DFT results

When a neutral Al vacancy (6-fold site) in InGaAl2O6 (No. 8) (30-atom cell, from the pure elements) is calculated with PBEsol+D3(BJ) (remark: doubtful: it includes the strain energy of another functional's geometry), the formation enthalpy is 12.6 eV. When a neutral Ta-on-Mo antisite defect (next to 8 Al, 3 Cu and 1 Mo) in TaMo2Cu2Al6 (No. 8) (33-atom cell, from the pure elements) is calculated with AM05 (remark: doubtful: it includes the strain energy of another functional's geometry), the formation enthalpy is -0.1 eV. We ran r²SCAN+rVV10 on TaW2MoS8 (No. 1) (remark: doubtful: it includes the strain energy of another functional's geometry) and found that its formation energy referenced to the Cm phases of W3MoS8 and Ta3MoS8 is 2.837 meV atom⁻¹. When the (010) TiCoNi2Al2 surface (No. 38) (4.0 Å film) is calculated with PBEsol, the γ_surf is 1.8 J m⁻². We ran PBE+D3(BJ) on an isolated sheet of BiSb3S3Te3 (No. 8) (2 layers) and found that its mean nearest-neighbour distance is 2.848 Å, its vertical distance between the top and bottom atoms is 16.85 Å and its average interlayer distance d is 9.655 Å. Measurements on AgCl (Fm-3m) find a formation enthalpy of -30.36 kcal/mol (NaCl type, 298 K). When rock-salt AgCl is calculated with r²SCAN+rVV10 (remark: doubtful: it includes the strain energy of another functional's geometry), the ΔEf is -0.7 eV per atom. When L12 AgAu3 (No. 221) is calculated with PBE, the volume is 18 Å^3/atom. Measurements on CdO (Fm-3m) find a mean surface energy of 0.5 J/m² (rough surface enthalpy from heat of dissolution of powder, heat of solution calorimetry). We ran PBE+D3 on the (110) CdO surface (No. 216) (10.8 Å film) (remark: doubtful: it includes the strain energy of another functional's geometry) and found that its γ_surf is 1.0 J m⁻². We ran PBE on the (10-10) surface of w-BN (P63mc) (8.8 Å film) and found that its γ_surf is 1.9 J m⁻². We ran PBEsol on PtPdGeSi (No. 6) and found that its density of states within about 0.4 eV of the Fermi energy is 0.278 states/eV per atom. We ran PBEsol on neutral H in an interstitial position in fluorite-type AuIn2 (24-atom cell) and found that its density of states within about 0.4 eV of the Fermi energy is 0.304 states/eV per atom. When the (001) cubic ScN surface (20.3 Å film) is calculated with LAK, the ionization potential (IP) is 3.9 eV. When the (11-20) surface of Hf3N2 (R3m) (6.4 Å film) is calculated with PBE, the γ_surf is 2.2 J m⁻². We ran r2SCAN on a B substitutional on N in Hf3CN2 (No. 164) (25% B) and found that its density of states within about 0.4 eV of the Fermi energy is 0.261 states/eV per atom. Measurements on HgTe (F-43m) find a shear modulus of 14.7 GPa, a Young's modulus of 39.4 GPa (290 K, Hill average from single-crystal stiffnesses), a C11 of 59.7 GPa, a C12 of 38.1 GPa (zincblende, 290 K), a C44 of 20.4 GPa (single crystal, 290 K) and a Poisson's ratio of 0.344 (isotropic average of measured elastic constants). We ran PBEsol+D3(BJ) on HgTe (F-43m) and found that its polycrystalline shear modulus in the Voigt-Reuss-Hill approximation is 13.45 GPa, its VRH Young's modulus is 36.88 GPa, its single-crystal elastic constant C11 is 57.29 GPa, its single-crystal elastic constant C12 is 42.82 GPa, its single-crystal elastic constant C44 is 20.35 GPa and its isotropic Poisson ratio (VRH) is 0.371. When FePd (No. 187) is calculated with MEAM (force field) (remark: without LO-TO splitting), the highest phonon wavenumber at q = 0 (without LO–TO splitting) is 176 1/cm. We ran r2SCAN on the (001) rock-salt YS surface (10.9 Å film) and found that its WF is 2.3 eV. We ran LDA on an isolated sheet of As2Se3 (No. 14) (3 layers) and found that its ionization potential (IP) is 5.3 eV. We ran PBE on SnCa3Hf4O12 (No. 204) (remark: doubtful: it includes the strain energy of another functional's geometry) and found that its ΔEf is -3.2 eV per atom. We ran PBEsol on MnCo (P-6m2) and found that its density of states within about 0.2 eV of the Fermi energy is 1.299 states/eV per atom and its Fermi velocity averaged over the Fermi surface is 3.180 10⁵ m/s. In the lab, bulk ZrO2 (monoclinic, P21/c) shows a smallest direct gap of 5.3 eV (electron energy loss spectroscopy). We ran vdW-DF-cx on the (010) monoclinic ZrO2 surface (No. 14) (7.9 Å film) and found that its calculated smallest direct gap is 2.299 eV. We ran r2SCAN on a film, in (001) orientation, of CsI (about 8 Å thick, with K for the outermost Cs) and found that its electron affinity χ is 1.5 eV. We ran PET-OMat-S (machine-learned potential) on Ti4Co3IrSb4 (No. 215) and found that its bulk modulus is 133 GPa. When Cd4Te3S (P-43m) is calculated with Stillinger-Weber (force field), the volume is 32 Å^3/atom.